{"formula": "NiSi", "sg": "Pmmn", "case": "dilute As solute", "xc": "r²SCAN", "heat of solution of As [eV]": 1.09, "heat of solution of As at saturation [eV]": 1.18, "change of volume by one atom of As [Å³]": 4.1}
{"formula": "ZrHf2N4", "sg": "#227", "xc": "r²SCAN", "density [g/cm³]": 8.97, "energy above competing phases [meV/atom]": 18, "cohesive energy [eV/atom]": 7.20}
{"formula": "Zn2Ge2SbAs3", "sg": "#5", "case": "(11-1) surface plane", "xc": "r2SCAN+rVV10", "surface energy [J/m2]": 0.78}
{"formula": "TiScN", "sg": "#62", "xc": "r²SCAN", "net magnetic moment [μB/atom]": 0.00}
{"formula": "Ag2CdGaSe4", "sg": "Pmn21", "xc": "r2SCAN+rVV10", "bulk modulus [GPa]": 54}
{"formula": "GaRh3Mg3", "sg": "#65", "case": "(100) surface plane", "xc": "LDA", "surface energy [J/m2]": 1.60}
{"formula": "HfBaN2", "sg": "#129", "xc": "r2SCAN, averaged at 300 K, over all directions", "mean hole mass [mₑ]": 0.84}
{"formula": "Al5Ni2Nd", "sg": "#71", "xc": "r²SCAN", "mean energy of a set of vacancies [eV]": 1.70}
{"formula": "MnSn2", "sg": "I4/mcm", "case": "(001) surface, slab: large", "xc": "learned potential, on a structure that it relaxed and DFT didn't", "adsorption energy of O by a learned potential, on a structure that it relaxed and DFT didn't [eV]": 0.287}
{"formula": "Cd2Ir2O7", "sg": "Fd-3m", "xc": "r²SCAN", "shear modulus [GPa]": 86, "Young's modulus [GPa]": 225}
{"formula": "CdGa4As4Se", "sg": "R3m", "case": "(11-20) surface", "xc": "r²SCAN", "ionization energy [eV]": 5.30}
{"formula": "wurtz-kesterite SnZnLi2Se4", "xc": "r2SCAN+rVV10", "volume [Å³/atom]": 24.4, "measured": "volume = 24.45 Å³/atom (296 K, diffraction)"}
{"formula": "MoIr2Ti6Sr7O24", "sg": "#1", "xc": "r²SCAN", "remark": "the magnetic order is undecided", "largest atomic moment [μB]": 1.05, "magnetisation [T]": 0.05, "lead of parallel spins over the best other order [meV per magnetic atom]": 0.0}
{"formula": "stannite-type HgCu2GeTe4", "xc": "r2SCAN+rVV10", "formation energy [eV/atom]": -0.12}
{"formula": "BiGa3N20O56", "sg": "#82", "case": "(101) surface plane", "xc": "r2SCAN+rVV10", "remark": "may be polar", "surface energy [J/m2]": 0.28}
{"formula": "Zn3HgSe4", "sg": "#215", "xc": "r²SCAN", "volume [Å³/atom]": 24.3}
{"formula": "PbSnB2O6", "sg": "#148", "xc": "r²SCAN", "net magnetic moment [μB/atom]": 0.00}
{"formula": "NdCuO2", "sg": "R-3m", "xc": "r²SCAN", "shear modulus [GPa]": 29, "Young's modulus [GPa]": 80}
{"formula": "Ruddlesden-Popper Ba2SnO4", "sg": "I4/mmm", "xc": "the study of doping limits (r2SCAN+rVV10, against HSE06's band edges)", "n-type doping limit below the conduction-band bottom [eV]": 0.05, "p-type doping limit above the valence-band top [eV]": 0.70}
{"formula": "MgCaS2", "sg": "#166", "case": "V_S⁰, S-rich", "xc": "r²SCAN", "formation energy [eV]": 5.11}
{"formula": "IrAgS2", "sg": "#166", "xc": "derived from a search for surface states (r2SCAN+rVV10)", "share of the crystal's semilocal gap that the face keeps [%]": 78}
{"formula": "Cs2SiAs2", "sg": "#72", "case": "(010) surface plane, atoms: as cut", "xc": "band alignment in G0W0 (on r2SCAN's bands)", "ionisation energy by G0W0 [eV]": 3.03, "electron affinity by G0W0 [eV]": 0.77}
{"formula": "monoclinic NbAlO4", "case": "element: Nb", "xc": "PBEsol+U+V (U and V by linear response)", "band gap by PBEsol+U+V [eV]": 4.42}
{"formula": "orthorhombic W3In2O12", "xc": "HSE", "volume [Å³/atom]": 19.1, "measured": "volume = 18.38 Å³/atom (diffraction)"}
{"formula": "cubic perovskite AlLaO3", "xc": "HSE", "computed band gap [eV]": 4.86, "measured": "AlLaO3 (phase not stated): band gap = 5.8 eV"}
{"formula": "beta-Ga2Se3", "sg": "Cc", "case": "P on Se's site", "xc": "the study of a defect (r2SCAN, against HSE06's band edges, with one trapped carrier's self-interaction removed)", "defect's formation energy in mid-gap, under the growth that favours it [eV]": 0.66, "defect's formation energy in mid-gap on its cheapest site, under the growth that favours it [eV]": 0.64}
{"formula": "Cu3Ni2La3", "sg": "#63", "case": "H_i", "xc": "r²SCAN", "binding energy of one added H atom [eV]": 0.59, "volume that one added H atom takes up [Å³]": 7.0, "change of the cell's net moment with one H atom added [μB]": 0.00}
{"formula": "TaLiSiO5", "sg": "#15", "xc": "HSE", "computed least direct gap [eV]": 5.45}
{"formula": "Mg2Si2AsP3", "sg": "C2", "case": "(210) surface", "xc": "r²SCAN", "surface energy [J/m2]": 0.88}
{"formula": "MnCa2O4", "sg": "#64", "case": "(100) surface plane", "xc": "HSE06, as a correction to r2SCAN+rVV10", "ionisation energy by HSE06 [eV]": 5.08, "electron affinity by HSE06 at the most stable face [eV]": 2.31}
{"formula": "Ir3NiY2", "sg": "#166", "xc": "r²SCAN", "formation energy [eV/atom]": -0.79}
{"formula": "Li2GaBS4", "sg": "I-4", "xc": "G0W0 with spin-orbit coupling", "computed band gap [eV]": 4.72}